1. TaNb2Cr2N5 (Imm2, #44): PBEsol mean atomic volume 10 Å³/atom
2. PbGeBr4 (C2/m, #12): r2SCAN+rVV10 mean atomic volume 32 Å³/atom
3. CaCdSn (P63/mmc, #194): SevenNet-0 (machine-learned potential) mean atomic volume 27 Å³/atom
4. trilead tetraoxide (Pbam, #55), under biaxial strain of +1% in the (001) plane: r2SCAN+rVV10 mean atomic volume 17 Å³/atom; vs expt.: unstrained Pb3O4 (P42/mbc): volume = 18.20 Å³/atom (293 K, diffraction)
5. anatase titanium(IV) oxide, under biaxial strain of -2% in the (001) plane: GFN1-xTB (tight binding) mean atomic volume 10 Å³/atom; vs expt.: unstrained TiO2 (I41/amd): volume = 11.37 Å³/atom (298 K, diffraction)
6. FeCoPdNi (P2/m, #10): EAM (force field) mean atomic volume 12 Å³/atom
7. NbW3S2Se6 (P-6m2, #187): GFN1-xTB (tight binding) mean atomic volume 18 Å³/atom
8. C2N2 (Pbca), at 2 GPa: rev-vdW-DF2 mean atomic volume 14 Å³/atom
9. C2Cl2FNS (P212121, #19), under biaxial strain of +3.6% in the (001) plane: r2SCAN+rVV10 mean atomic volume 20 Å³/atom; vs expt.: unstrained C2Cl2FNS (P212121): volume = 20.56 Å³/atom (193 K, diffraction)
10. CaSb (P63/mmc), +1.5% biaxial strain in the (0001) plane: TPSSh mean atomic volume 33 Å³/atom
11. indium orthovanadate (Cmcm, #63): BLYP mean atomic volume 15 Å³/atom; vs expt.: volume = 13.53 Å³/atom (diffraction)
12. Rb3SbF6 (R3), -1% biaxial strain in the (0001) plane: HSE06 mean atomic volume 21 Å³/atom
13. BeHgZn2Te4 (R3m, #160): PET-OMAD-S (machine-learned potential) mean atomic volume 28 Å³/atom
14. CsRbPdSi2 (P3m1, #156): r2SCAN mean atomic volume 43 Å³/atom
15. LaNi2Sb2 (I4/mmm, #139): BEEF-vdW mean atomic volume 21 Å³/atom
16. BaAl2V2O8 (P-3, #147): SevenNet-l3i5 (machine-learned potential) mean atomic volume 17 Å³/atom